Computed values

| Formula | Symmetry | experiment | Method | Remark | Volume [Å³/atom] |
|---|---|---|---|---|---|
| Zr2AgAl2 | P4/mbm | - | GGA-PBEsol | - | 18.7 |
| Cu6Pd2Sn3 | C2/m | - | GGA-PBEsol | - | 14.6 |
| HfZrTaNbSn2 | #5 | - | r²SCAN | - | 21.0 |
| Y2Ta3NbGe4 | #21 | - | r²SCAN | - | 19.4 |
| LaU3As4 | Pm-3m | - | r²SCAN | - | 27.1 |
| V2AlGa2 | P1 | - | GGA-PBEsol | - | 14.3 |
| monoclinic Ga2S3 | #9 | volume 21.34 Å³/atom (294 K, diffraction) | WC | - | 21.2 |
| WIr2Al | #123 | - | PET-MAD-S 1.6 (machine-learned potential) | - | 14.2 |
| Fr2BiF6 | P-3m1 | - | PET-MAD-S 1.6 (machine-learned potential) | - | 19.8 |
| CuAgSiSSe2 | P21 | - | PET-OMAD-S (machine-learned potential) | - | 20.7 |
| MnFe2Co3Ni4 | Pmm2 | - | GGA-PBEsol | doubtful | 10.5 |
| V7W6 | R-3m | - | GGA-PBEsol | - | 14.3 |
| Ca3MoO6 | #148 | - | r²SCAN | - | 13.9 |
| CsGaSe2 | C2/c | - | GGA-PBEsol | - | 33.3 |
| SnSTe | #11 | - | rVV10 | - | 30.5 |
| Zr3C2N | P-3m1 | - | r²SCAN+SOC | - | 12.8 |
| ZnSnSiO5 | #15 | - | rigid-ion Morse (force field) | - | 12.4 |
| V8Mo3WNi4 | #139 | - | PET-OMat-S (machine-learned potential) | - | 13.4 |
| Sr2RuCoSi2 | P-4m2 | - | HSE06 | - | 24.2 |
| RhPS | P213 | - | HSE06 | - | 14.8 |
| Ti2Ru3Ga | #164 | - | GGA-PBEsol | - | 13.8 |
| VPt8 | #139 | - | r²SCAN | - | 15.0 |
| Pd5AuBi2 | #139 | - | r²SCAN | - | 17.9 |
| Ag2HgBr4 | #82 | - | r²SCAN+SOC | - | 31.6 |
| RuCo3 | #187 | - | MACE-MPA-0 (machine-learned potential) | - | 11.8 |
| TaNb3As2P2 | #8 | - | PET-OMat-S (machine-learned potential) | - | 17.0 |
| Gd2B3C2 | #65 | - | SevenNet-l3i5 (machine-learned potential) | - | 12.5 |
| CsMgI3 | #194 | - | GGA-PBEsol | - | 39.8 |
| RbHS | #11 | - | GGA-PBEsol | - | 25.5 |
| Ta3W4Cr | #123 | - | PET-OMat-S (machine-learned potential) | - | 16.3 |
| Ta2Ni4AlGe5 | #139 | - | BEEF-vdW | - | 14.3 |
| CuIn2 | #225 | - | GGA-PBEsol | - | 20.4 |